Computed values

When SiGe (space group P63mc, No. 186) is calculated with PBEsol, the a is 3.920 Å, the c is 12.87 Å, the theoretical density is 3.905 g/cm^3, the average distance from each atom to its closest neighbor is 2.397 Å, the minimum first-shell coordination distance d_min of Si is 2.383 Å and the maximum first-shell bond length around silicon is 2.422 Å.

When V2STe2 (space group P-6m2) (spins alternating (0001) planes) is calculated with optB86b-vdW, the net spin moment is 0.2 Bohr magnetons per atom.

We ran PBEsol on Ti3HfO8 (space group C222, No. 21) (ε_biax = -3% in the (001) plane) and found that its a is 5.235 Å, its cell parameter along the b axis is 9.545 Å, its c is 5.589 Å, its theoretical density is 5.353 g/cm^3, its average distance from each atom to its closest neighbor is 1.932 Å and its minimum first-shell coordination distance d_min of Ti is 1.906 Å.

We ran r2SCAN+D3(BJ) on LaSb2As3 (space group P-6m2, No. 187) and found that its calculated energy band gap is 0.0 eV.

We ran GW (G0W0 from PBE) on rutile TiO2 (space group P42/mnm) (+3% shear strain between [100] and [001]) and found that its calculated energy band gap is 3.0 eV. Measurements on unstrained TiO2 (rutile, P42/mnm) find a band gap of 3.0 eV.

We ran WC on ZrMoN2 (space group P-6m2) (at 7.5 GPa) and found that its average DOS within approximately ±0.2 eV of the Fermi level is 0.523 states/eV per atom.

When SnBaO2 (space group R3m, No. 160) is calculated with SevenNet-0 (machine-learned potential), the volume is 22 Å³/atom.

We ran LDA on Hg11Ga4P4Cl16 (space group C2/m) (-2% uniaxial strain along [001]) and found that its maximum first-shell bond length around gallium is 2.189 Å and its avg. transverse strain εT is 1.022 %.

We ran PBE on Pb2SSe (space group P3m1) and found that its elastic modulus C44 is 11.94 GPa.

We ran PET-MAD-S 1.6+D3(BJ) (machine-learned potential) on AlInN2 (space group I-42d, No. 122) and found that its volume is 13 Å³/atom.

We ran LDA on ScAlP2 (space group P3m1) (at 1 GPa) and found that its relative permittivity εr (electronic contribution, averaged over directions) is 9.216 and its orientationally averaged refractive index in the long-wavelength limit is 3.036.

When ZnSiO3 (space group Imm2, No. 44) (ε_biax = +2.4% in the (100) plane) is calculated with PBEsol, the directional harmonic mean hole mass ⟨1/mh*⟩⁻¹ is 0.933 m₀, the strain energy is 13.27 meV/atom and the average in-plane stress (σxx + σyy)/2 (tensile > 0) is 10.00 GPa.

We ran LDA on In (space group I4/mmm, No. 139) and found that its average DOS within approximately ±0.4 eV of the Fermi level is 0.452 states/eV per atom and its highest zone-center phonon frequency of the computed cell is 97.17 cm-1.

We ran PET-OMat-S (machine-learned potential) on FeBe12 (space group I4/mmm, No. 139) and found that its volume is 8 Å³/atom.

We ran rev-vdW-DF2 on CdSnF4 (space group R-3m) and found that its volume is 15 Å³/atom.

We ran PBE on BC2P (space group P2221, No. 17) and found that its K0 is 251 GPa.

We ran PBE on NbCrNaS4 (space group P2/m, No. 10) and found that its volume is 21 Å³/atom.

When tetragonal SrSnO3 (space group I4/mcm) is calculated with HSE06@PBE, the calculated energy band gap is 3.4 eV. As measured, SrSnO3 (Pnma) has a band gap of 3.93 eV.

When LiNbO3 (space group Amm2) is calculated with HSE06@PBE, the calculated direct gap Eg,dir is 5.195 eV. Experimentally, LiNbO3 (R3c) has a smallest direct gap of 4.0 eV (single crystal, 298 K, direct transition).

When Al6P5As (space group P3m1, No. 156) (in the Ga6P5As lattice) is calculated with PBEsol, the lowest optical-branch frequency at the BZ center (negative for an imaginary mode) is 54.33 cm-1 and the relative permittivity εr (electronic contribution, averaged over directions) is 8.466.

When CoIn2F8 (space group P21/c) is calculated with r²SCAN, the net spin moment is 0.3 Bohr magnetons per atom.

We ran PW91 on ZrHf2O6 (space group P-3m1, No. 164) (remark: doubtful: it includes the strain energy of another functional's geometry) and found that its E_f is -3.5 eV atom⁻¹.

When ZnHgMg2Se4 (space group P4mm, No. 99) is calculated with r²SCAN, the lowest optical-branch frequency at the BZ center (negative for an imaginary mode) is -57.57 cm-1.

We ran r²SCAN on GaPO4 (space group I-4, No. 82) (ε = +3.6% along [110], all other strain components zero) (remark: doubtful) and found that its directional harmonic mean hole mass ⟨1/mh*⟩⁻¹ is 5.311 m₀.

When CaC2-type BaO2 (shear strain of +3.6% between the [001] and [100] directions) is calculated with LAK, the directional harmonic mean hole mass ⟨1/mh*⟩⁻¹ is 2.941 m₀, the strain energy is 2.137 meV/atom and the shearing stress is 1.109 GPa.

When tetragonal perovskite NbKO3 (ε_biax = -1.6% in the (001) plane) is calculated with PBE, the a is 3.930 Å, the average distance from each atom to its closest neighbor is 2.079 Å, the minimum first-shell coordination distance d_min of Nb is 1.809 Å and the maximum first-shell bond length around niobium is 1.990 Å. As measured, unstrained NbKO3 (tetragonal, P4mm) has a = 3.997, c = 4.064 Å (phase above 224 C).

We ran r²SCAN on ThCs2F6 (space group P-62m, No. 189) and found that its E_f is -3.9 eV atom⁻¹.

When AlFe2B2 (space group Cmmm, No. 65) is calculated with SCAN, the net spin moment is 0.6 Bohr magnetons per atom. As measured, it has a saturation moment per atom of 0.5 μB (orthorhombic AlFe2B2 type, powder, SQUID magnetometry).

When Ca2Mn2N (space group P4/mmm) (-0.5% biaxial strain in the (001) plane) is calculated with PBE, the a is 5.035 Å, the c is 3.750 Å, the theoretical density is 3.564 g/cm^3, the average distance from each atom to its closest neighbor is 2.385 Å, the minimum first-shell coordination distance d_min of Mn is 1.875 Å and the maximum first-shell bond length around manganese is 3.139 Å.

When CuNi2Co (space group C2/m, No. 12) is calculated with PBEsol, the E_f is 0.1 eV atom⁻¹.

We ran HSE06@PBE on MgCdSTe (space group R3m, No. 160) (+3% biaxial strain parallel to (10-10), zero out-of-plane strain) and found that its calculated direct gap Eg,dir is 1.214 eV.

We ran PBE on magnetite (Fe3O4) (space group Fd-3m, No. 227) (pressure: 4 GPa) and found that its net spin moment is 0.6 Bohr magnetons per atom. In the lab, Fe3O4 (inverse spinel, Fd-3m) at ambient pressure shows a saturation moment per atom of 0.57 μB.